DFT results

When TaFeB in P-62m is calculated with DFT-r2SCAN, the shear modulus is 183 GPa and the Young's modulus is 446 GPa. We ran r²SCAN+rVV10 on K3LaBi2 in P21/m and found that its volume is 39.2 Å³/atom. We ran r²SCAN+rVV10 on RbScF4 in Cmcm and found that its energy of formation is -3.91 eV/atom. We ran DFT-r2SCAN on CeFe10Al2 in C2/m and found that its net moment is 1.81 μB/atom. We ran r²SCANh on CoF3 in C2/c and found that its net moment is 0.00 μB/atom. When ZrB6O9Te2 in P321 is calculated with r²SCAN+rVV10, the calculated band gap is 0.71 eV. When CdI2-type MgCl2 is calculated with vdW-DF-cx, the volume is 22.8 Å³/atom. Experimentally, it has a volume of 22.68 Å³/atom (diffraction). When Yb2FeP2 in Ibam is calculated with DFT-r2SCAN, the net moment is 0.00 μB/atom.